[r2SCAN+SOC] Ta₃W₂Mo₂P₇ (space group P3m1), neutral interstitial boron atom, 42-atom supercell, elemental reference states: defect formation energy = 2.01 eV
[PET-OMAD-S (machine-learned potential)] Pt5In (space group Cmmm), (010) surface, 17.9 Å film: surface energy = 2.05 J/m²
[TPSS] FrK2AgAu2Bi2 (space group C2/m) (remark: doubtful: it includes the strain energy of another functional's geometry): energy of formation = -0.29 eV per atom
[DFT-PBEsol] AgCu₂ (space group P3̄m1), (112̄0) surface plane, 4.0 Å thick: work function = 4.44 eV
[DFT-r2SCAN] LaAuBi₂ (space group P4/nmm), silver substitutional on gold, on 1 of 8 sublattice sites: density of states within about 0.4 eV of the Fermi level = 0.361 states/eV per atom
[DFT-HSE06] Zr₃GeO₈ (space group I4̄2m), copper substitutional on germanium, on 1 of 4 sublattice sites: lattice constant a = 5.004 Å, lattice constant c = 10.46 Å, mean distance from the doped site to its 4 nearest neighbours = 1.838 Å, change in volume per atom = 0.233 %
[DFT (LDA)] Rb₄KH₅ (space group R3̄m), neutral vacant hydrogen site (site 2 of 3), 40-atom supercell, elemental reference states (remark: doubtful: it includes the strain energy of another functional's geometry): defect formation energy = 0.78 eV
[MS-B86bl] NiTa2O6 (space group P42/mnm): calculated widest gap near the Fermi level = 1.999 eV, calculated gap between filled and empty levels = 1.999 eV
[r2SCAN+D3(BJ)] Mo₃Te₂Se₄ (space group Cm): volume = 22.2 Å³ per atom
[rev-vdW-DF2] Bi4STeSe4 (space group Cm): energy of formation = -0.37 eV per atom
[DFT-PBEsol] Ti₂Co (space group I4/mcm), (100) surface plane, 8.7 Å thick: surface energy = 2.42 J/m²
[DFT (LDA)] TiMoSiGe (space group Pmm2), aluminum substitutional on germanium, on 1 of 8 sublattice sites (remark: doubtful: it includes the strain energy of another functional's geometry): substitution energy = 0.17 eV
[revTPSS] LuSi2NbO8 (space group I-4), neutral Lu vacancy, 60-atom cell, from the pure elements (remark: doubtful: it includes the strain energy of another functional's geometry): defect formation energy = 15.01 eV
[DFT-PBEsol] La5Zn4Al (space group P4/mmm): energy of formation = -0.28 eV per atom
[DFT-HSE06] BaSnO₂ (space group Pmmn): volume = 24.7 Å³ per atom
[DFT-r2SCAN] ZrPd₅Ag₂ (space group I4/mmm): density of states within about 0.4 eV of the Fermi level = 0.339 states/eV per atom
[DFT-HSE06] YAlGeO₅ (space group Pbam), indium substitutional on aluminum, on 1 of 4 sublattice sites: calculated widest gap near the Fermi level = 5.204 eV, calculated gap between filled and empty levels = 5.204 eV
[DFT-r2SCAN] theta-Al2Cu (space group I4/mcm): volume = 14.4 Å³ per atom [expt.: volume 14.96 Å³/atom (diffraction)]
[PET-OMat-S (machine-learned potential)] FeCo₈ (space group I4/mmm), (100) surface plane, 3.7 Å thick: surface energy = 2.54 J/m²
[DFT-r2SCAN] GeSi₂O₆ (space group C2/c), vanadium substitutional on germanium, on 1 of 4 sublattice sites: net spin moment of the cell = 1 μB, largest spin moment on one atom = 0.804 μB
[MACE-MPA-0 (machine-learned potential)] Hf₂Cu₂Ga (space group P4/mbm): volume = 16.8 Å³ per atom
[DFT-PBEsol] Mg₃Rh₂Cu (space group P4/mmm): volume = 14.8 Å³ per atom
[BLYP+D3(BJ)] AgCd2GaS4 (space group Pmn21), C substituting for S (site 1 of 3), 1 in 16: net spin moment of the cell = 2 μB, largest spin moment on one atom = 0.912 μB
[DFT-PBEsol] Ga₃Al₂P₄Sb (space group Imm2): volume = 21.8 Å³ per atom